Simulation summary

[PET-OMat-S (machine-learned potential)] Cu₂NiSn in Amm2, ε_biax = +1% in the (001) plane: cell volume per atom = 14.0 A^3/atom [measured: unstrained Cu2NiSn (Fm-3m): volume = 13.26 Å³/atom (diffraction)]
[DFT-PBE] TiNbN₂ in P4/mmm, ε_biax = -1.5% in the (001) plane: cell volume per atom = 10.0 A^3/atom
[HSE06@PBE] ordered Ge₀.₅Si₀.₅O₂ in C2: computed E_gap = 6.20 eV
[DFT-PBEsol] monoclinic In₂Ge₂O₇, uniaxially strained by -0.5% along [001]: maximum first-shell Ge–neighbour separation r_max = 1.766 Å, mean transverse strain ε_trans = 0.185 %
[DFT-r2SCAN] Pb₂SnHf₃O₉ in P-3m1: ρ = 9.507 g cm⁻³, mean NN distance = 2.196 Å, a-axis lattice constant = 5.842 Å, c-axis lattice parameter = 7.166 Å, mean Hf-site bond distance (CN = 6) = 2.068 Å
[GW (G0W0@PBE)] NaZnCO₃F in P-6m2: computed direct band gap = 4.554 eV
[RPBE] CsCl-type RhIn in Pm-3m: formation enthalpy = -0.35 eV atom⁻¹
[DFT-PBEsol] Ti₁₂In₂TlSn in P-6m2, uniaxially strained by +2.25% along [0001]: a-axis lattice constant = 5.808 Å, c-axis lattice parameter = 9.678 Å, ρ = 6.621 g cm⁻³, mean NN distance = 2.884 Å, shortest Sn nearest-neighbour distance = 2.904 Å, maximum first-shell Sn–neighbour separation r_max = 2.934 Å
[DFT-PBEsol] HfZrCN in R3m, ε_biax = -1.5% in the (0001) plane: perpendicular strain ε⊥ along the (0001) normal = 0.953 %
[SevenNet-l3i5 (machine-learned potential)] ordered AlP₀.₅As₀.₅ in F-43m: bulk modulus B = 78 GPa
[DFT (LDA)] ScTa2Fe in P4/mmm: density of electronic states g(E) within roughly 0.2 eV on either side of the Fermi level = 1.046 states/eV per atom, average Fermi velocity = 2.822 10⁵ m/s, spin polarization near the Fermi level = 1.11 %, maximum atom-resolved spin moment = 0.571 μ_B
[rSCAN] Al3P2As in P3m1: electron effective mass m* = 0.33 m₀